Computed values

orthorhombic Cd$_{2}$Ca$_{3}$ in Immm / r2SCAN / mean atomic volume 31.6 Å³ per atom
Ba2PCl in R-3m / PET-OMat-S (machine-learned potential) / mean atomic volume 36.4 Å³ per atom; vs measured: volume = 35.15 Å³/atom (diffraction)
monoclinic Cd$_{4}$SeS$_{2}$Te in Cm / HISS / mean atomic volume 28.2 Å³ per atom
tetragonal AlGaInBSb$_{4}$ in I$\bar{4}$ / SCAN / mean atomic volume 27.2 Å³ per atom
rhombohedral GeSiCSn in R3m / AM05 / mean atomic volume 18.4 Å³ per atom
CaAg2Au3 in R3m / PET-OMAD-S (machine-learned potential) / mean atomic volume 19.2 Å³ per atom
SrMg2Si2O7 in Imm2 / PBEsol / mean atomic volume 10.9 Å³ per atom
orthorhombic Ti$_{2}$CaSrO$_{6}$ in Imm2 / HSE03+SOC / mean atomic volume 11.5 Å³ per atom
tetragonal Ag$_{5}$Hf in P4/mmm / PBEsol / mean atomic volume 17.3 Å³ per atom
tetragonal Ni$_{2}$PdW in I$\bar{4}$m2 / PBEsol / mean atomic volume 12.6 Å³ per atom
monoclinic Bi$_{3}$Pb$_{2}$K$_{4}$Sb in Cm / HSE06 / mean atomic volume 43.9 Å³ per atom
trigonal W$_{3}$Ta$_{2}$CN$_{4}$ in P3m1 / HSE06 / mean atomic volume 10.3 Å³ per atom